Crystal  Space group  System  Method  Result  experimental value
tetragonal InMn2Rh3  P4/mmm, #123  -  DFT-r2SCAN  density of states N(E) averaged over approximately EF ± 0.2 eV 0.675 states/eV per atom; spin polarization P close to the Fermi level 53.98 %; max. atomic spin moment ms 3.871 μ_B  -
orthorhombic CsY2H7  Cmmm, #65  -  DFT-r2SCAN  E_f -0.50 eV per atom  -
hexagonal CaAs  P-62m, #189  +0.5% [0001] uniaxial strain  DFT-r2SCAN  unit-cell edge length a 7.864 Å; c-axis length 5.956 Å; volumetric mass density 3.592 g/cc; avg. NN distance rNN 2.775 Å; smallest first-neighbour distance of arsenic 2.502 Å; maximum distance from As to its first-shell neighbors 2.561 Å  unstrained CaAs (P-62m): a = 7.858, c = 5.921 Å (diffraction)
monoclinic Ge2BiO3  C2/m, #12  -  r²SCAN+rVV10  unit-cell edge length a 10.26 Å; lattice constant b 8.168 Å; c-axis length 5.493 Å; volumetric mass density 6.622 g/cc; avg. NN distance rNN 1.960 Å; lattice angle β of the conventional cell 118.8 deg  -
AlSiO3  P-31m  +0.5% biaxial strain in the (0001) plane  DFT-HSE06  electron band mass 1.07 m_0  -
tetragonal Cs2SnCl2At2  I4/mmm, #139  external pressure of 1 GPa  HSE12  calculated minimum direct energy gap 2.139 eV; reciprocal of the direction-averaged inverse hole effective mass 0.280 m_0  -
rhombohedral Cd2Zn3S2Te3  R3m, #160  (0001) biaxial strain, ε = +2%  DFT-HSE06  calculated band gap Eg 1.10 eV  -
Eu2H3Cl  P-3m1  +0.8% biaxial strain in the (0001) plane  HISS  volume 16.5 Å³ per atom  -
MoReSe4  -  sheet, +1% uniaxial strain along a shortest lattice vector, other dimensions held  r²SCAN+SOC  density of states N(E) averaged over approximately EF ± 0.2 eV 0.555 states/eV per atom  -
trigonal PbZn7O8  P3m1, #156  (0001) biaxial strain, ε = +3%  DFT-r2SCAN  volume 13.2 Å³ per atom  -
monoclinic CuGaTeS  Cc, #9  -  TASK  calculated minimum direct energy gap 1.394 eV  -
Mg2NiCd  Fm-3m  -  HSE12s  elastic stiffness constant C44 47.87 GPa; VRH Poisson's ratio 0.337  -
orthorhombic InCuO  Cmme, #67  -  DFT-PBEsol  unit-cell edge length a 5.946 Å; lattice constant b 8.509 Å; c-axis length 4.038 Å; volumetric mass density 6.319 g/cc; avg. NN distance rNN 1.992 Å  -
Ru2VO6  P-421m  -  DFT-r2SCAN  volumetric mass density 6.362 g/cc; avg. NN distance rNN 1.921 Å; unit-cell edge length a 4.576 Å; c-axis length 8.701 Å  -
rhombohedral Mn3Fe2Ni2  R3m, #160  -  optPBE-vdW  density of states N(E) averaged over approximately EF ± 0.2 eV 1.588 states/eV per atom  -
monoclinic LiFeBr2I2  C2, #5  (001) biaxial strain, ε = +0.75%  DFT-PBEsol  electron band mass 4.86 m_0  -